Calculated properties

Sc2RuCo3 [R-3m]; PBEsol (remark: without LO-TO splitting); ω_max(Γ) 325 cm^-1
SrPdSb [P-6m2, No. 187], +3% uniaxial deformation along [1-100]; rev-vdW-DF2; density of electronic states g(E) within roughly 0.2 eV on either side of the Fermi level 0.534 states/eV per atom; Fermi velocity averaged over the Fermi surface 5.536 10⁵ m/s; strain energy Es 5.792 meV per atom; uniaxial stress (+ tensile, − compressive) 2.179 GPa
Bi3O4Br [P4/mmm, No. 123]; LAK; volume per atom 19.1 Å^3/atom [experiment: Bi3O4Br (Pnna): volume = 19.23 Å³/atom (diffraction)]
GaSn2 [C2/m, No. 12]; PBEsol; enthalpy of formation 0.03 eV per atom
Ti2MoAl2 [C2/m, No. 12]; r2SCAN; lattice parameter along the a axis 12.92 Å; cell length b 4.427 Å; unit-cell edge length c 2.834 Å; density ρ 5.135 g/cc; average nearest-neighbour interatomic distance 2.631 Å; conventional-cell β 101.5 deg
AlSe [P63/mmc, No. 194]; HSE12s; density of electronic states g(E) within roughly 0.2 eV on either side of the Fermi level 0.445 states/eV per atom; Fermi velocity averaged over the Fermi surface 6.661 10⁵ m/s
In2SbBi [I-42d]; PBEsol; minimum optical phonon frequency ω_min at the Γ point (imaginary modes negative) 25.96 cm^-1
ordered Cd0.25Zn0.75Se0.75Te0.25 [P3m1, No. 156]; PBEsol; volume per atom 25.0 Å^3/atom
SrAg2Ga [R-3m, No. 166], +1.6% uniaxial deformation along [1-100]; SevenNet-0 (machine-learned potential); minimum optical phonon frequency ω_min at the Γ point (imaginary modes negative) 52.96 cm^-1
ordered Mg0.2Zn0.8Se0.6Te0.4 [R3m, No. 160], -1% biaxial strain parallel to (0001); HSE06; minimum optical phonon frequency ω_min at the Γ point (imaginary modes negative) 28.30 cm^-1
K2TeCl4 [I4/mmm, No. 139]; BEEF-vdW; enthalpy of formation -1.47 eV per atom
chalcopyrite ZnSnAs2; r2SCAN (remark: without LO-TO splitting); ω_max(Γ) 236 cm^-1
AlB2As3 [P3m1, No. 156]; PBEsol (remark: without LO-TO splitting); ω_max(Γ) 662 cm^-1
Ta6AgAu3 [Amm2]; SOGGA; density of electronic states g(E) within roughly 0.4 eV on either side of the Fermi level 0.582 states/eV per atom; enthalpy of mixing ΔH_mix from the I4/mmm end members Ta3Au2 and Ta3Ag2 -4.411 meV per atom
Sc2CF2 [R-3m, No. 166], +2.25% biaxial strain parallel to (0001); HISS; calculated lowest direct bandgap 2.962 eV
Zr3Co4Ge4 [Immm, No. 71], -2.4% biaxial strain parallel to (001); HSE06; density of electronic states g(E) within roughly 0.4 eV on either side of the Fermi level 0.374 states/eV per atom; strain energy Es 20.92 meV per atom; mean in-plane stress (negative in compression) -9.978 GPa